Simulation summary

triclinic Rb2BaCrBr6 (rubidium barium chromium bromide) (P-1)
functional: r2SCAN+rVV10
mean atomic volume: 34 Å³ per atom

CaPdGe (P213)
functional: r2SCAN
theoretical density: 5.40 g/cm³
Fermi-level density of states: 0.24 per eV per atom

Cu2MnVCl6 (R-3)
functional: PBE
enthalpy of formation: -0.8 eV/atom

tetragonal SrCu4P2 (strontium copper phosphide) (P4_2/mnm)
functional: r2SCAN+rVV10
net magnetization: 0.0 μ_B/atom

Cs2GeCl6 (Fm-3m)
functional: HSEsol
calculated bandgap energy: 3.7 eV

hexagonal Ta4AlC3 (tantalum aluminum carbide) (P6_3/mmc)
functional: r2SCAN
mean atomic volume: 13 Å³ per atom
experiment: volume = 12.64 Å³/atom (293 K, diffraction)

CsAuCl2F (I4/mmm)
functional: PBE
mean atomic volume: 29 Å³ per atom

trigonal SrMg2P2 (strontium magnesium phosphide) (P-3m1)
functional: r2SCANh
net magnetization: 0.0 μ_B/atom